Computed values

DFT-LDA predicts that tetragonal ordered Hf0.5Zr0.5O2 in P-4m2 (ε_[110] = +3%, uniaxial) has a calculated band gap of 3.84 eV.
MACE-MPA-0 (machine-learned potential) gives tetragonal Ir2CoRuSi8 in P4mm a V/N of 14.9 Å³/atom.
hybrid DFT (HSE06) gives triclinic Zn2Mg2Si4P3N5 in P1 a calculated band gap of 2.67 eV.
optB88-vdW predicts that trigonal ordered Al0.5In0.5As in P-3m1 (pressure: 2 GPa) has a density of electronic states g(E) within roughly 0.2 eV on either side of the Fermi level of 0.455 states/eV per atom.
vdW-DF-C09 gives orthorhombic Rb2Se3 in Cmc21 (ε_[010] = -2.25%, uniaxial) an effective mass of electrons of 0.52 m₀.
In experiments on In0.5Al0.5N (alloy, wurtzite, P63mc), the optical gap is 2.56 eV (film, sputtered on sapphire, degenerate n-type 10^20-10^21 cm-3, Burstein-Moss shifted). DFT-LDA predicts that trigonal ordered In0.5Al0.5N in P3m1 has a calculated band gap of 1.08 eV.
DFT (PBEsol) predicts that a sheet of Re3S4Se2 has a formation energy per atom of -0.31 eV/atom.
WC gives ZrPtS4 in P2/m a calculated band gap of 0.51 eV.
DFT-LDA predicts that orthorhombic CuSbF4 in Cmmm has a V/N of 14.2 Å³/atom.
rSCAN gives orthorhombic ordered In0.75Al0.25Sb in Pmmm a density of electronic states g(E) within roughly 0.2 eV on either side of the Fermi level of 0.436 states/eV per atom.
DFT (PBEsol) gives TaTi2C2Si in P3m1 a unit-cell edge length a of 3.075 Å, a c-axis length of 17.66 Å, a volumetric mass density of 7.548 g/cc and an average nearest-neighbor distance of 2.213 Å.
DFT (PBE) predicts that hexagonal ordered Si0.5Ge0.5 in P63/mmc has a V/N of 18.3 Å³/atom.
In the lab, Ni3Fe (Pm-3m) shows a saturation moment per atom of 1.183 μB (magnetic induction). LAK predicts that L12 Ni3Fe in Pm-3m has a net spin moment of 1.40 μ_B/atom.
Measurements on unstrained GaAs (F-43m) find a highest zone-centre phonon of 269 cm⁻¹ (far-infrared ellipsometry). DFT (PBEsol) gives zinc-blende gallium(III) arsenide (-2% isotropic strain within the (001) plane) (remark: without LO-TO splitting) a maximum zone-center phonon frequency (no LO-TO splitting) of 273 cm-1.
As measured, AlP (phase not stated) has a smallest direct gap of 3.62 eV (77 K). LDA (VWN) gives wurtzite aluminium phosphide in P63mc a calculated smallest direct gap of 2.267 eV.
DFT (PBE) predicts that orthorhombic Al2Mg in Cmmm has a V/N of 18.3 Å³/atom.
PBE+D3(BJ) predicts that trigonal ordered In0.75Ga0.25Te0.25Se0.75 in P3m1 (+2.4% biaxial (0001) strain at constant perpendicular cell length) has an average nearest-neighbor distance of 2.677 Å, a distance from tellurium to the closest atom in its first coordination shell of 2.811 Å and a longest Te–neighbour distance in the first coordination sphere of 2.813 Å.
PBE+D3(BJ) gives orthorhombic stannous oxide (SnO) in Pmn21 ([001], [100] shear strain component = +0.75%) (remark: without LO-TO splitting) a maximum zone-center phonon frequency (no LO-TO splitting) of 463 cm-1.
PBE+D3(BJ) gives rhombohedral BiSbSeTe2 in R3m (+1.5% isotropic strain within the (0001) plane) (remark: without LO-TO splitting) a maximum zone-center phonon frequency (no LO-TO splitting) of 165 cm-1.
PBE+D3(BJ) predicts that trigonal PtSnS3Se in P3m1 (-2.4% biaxial (0001) strain at constant perpendicular cell length) has a lowest Γ-point phonon frequency excluding acoustic modes (imaginary reported as negative) of 30.50 cm-1.
DFT (PBEsol) gives tetragonal WZrO5 in I4mm a V/N of 19.5 Å³/atom.
Experimentally, SiO2 (P6222) has a volume of 13.23 Å³/atom (diffraction). DFT (r2SCAN) gives β-quartz silicon dioxide a V/N of 13.9 Å³/atom.
PBE+D3(BJ) predicts that a sheet of Bi2Te2Se has an effective mass of electrons of 0.10 m₀.
DFT (PBEsol) predicts that trigonal ordered GaAs0.5Sb0.5 in P3m1 has a V/N of 25.6 Å³/atom.
PET-OMat-S (machine-learned potential) predicts that tetragonal Zn2Ni5Fe3 in P4/mmm has a V/N of 11.6 Å³/atom.
DFT (PBEsol) gives monoclinic FeMo3N4 in P2/m (ε_[010] = +3%, uniaxial) a net spin moment of 0.31 μ_B/atom.
PET-OMat-S (machine-learned potential) predicts that tetragonal PdCo2Fe3 in P4/mmm has a bulk modulus B of 173 GPa.
DFT (PBE) predicts that α-Al2S3 in P61 (+2% biaxial strain in the (0001) plane) (remark: without LO-TO splitting) has a maximum zone-center phonon frequency (no LO-TO splitting) of 477 cm-1.
WC predicts that Zr2V3Ni in R-3m has a density of electronic states g(E) within roughly 0.2 eV on either side of the Fermi level of 1.134 states/eV per atom.
DFT (PBE) gives tetragonal MgKAs in P4/nmm (+3% isotropic strain within the (100) plane) an E_strained − E_unstrained of 8.570 meV per atom and a ⟨σ∥⟩ (tension positive) of 1.565 GPa.
DFT (PBEsol) gives GeSiO4 in P-421m (at 2.5 GPa) a mh* (harmonic average over directions) of 1.263 m₀.
Measurements on NbCoO4 (C2/m) find a volume of 11.76 Å³/atom (diffraction). DFT (PBEsol) gives orthorhombic NbCoO4 in Cmmm a V/N of 10.0 Å³/atom.